Calculated properties

At the HSE06 level, triclinic Cu2B2O5 (space group P-1) shows a calculated E_gap of 3.74 eV. Measurements on BeGeN2 (Pmc21) find a band gap of 4.9 eV (powder, diffuse reflectance). At the DD-r²SCANH with spin-orbit coupling level, BeGeN2 (space group Pna21) shows a calculated E_gap of 5.73 eV. At the GW (G0W0 from r²SCAN) level, cubic NaClO3 (start: r²SCAN) shows a calculated E_gap of 9.71 eV. At the HSE06 level, cubic KTaI6 (space group F-43m) shows a calculated E_gap of 1.67 eV. At the r²SCAN0 level, trigonal Li2HfF6 (space group P-31m) shows a calculated E_gap of 11.25 eV. According to HSE06, tetragonal Rb3RhH4 (space group I4/mmm) has a calculated E_gap of 1.92 eV. At the HSE06 level, monoclinic GaAsO3 (space group P2_1) shows a calculated E_gap of 4.92 eV. At the HSEsol level, rhombohedral BaSrS2 (space group R-3m) shows a calculated E_gap of 3.04 eV.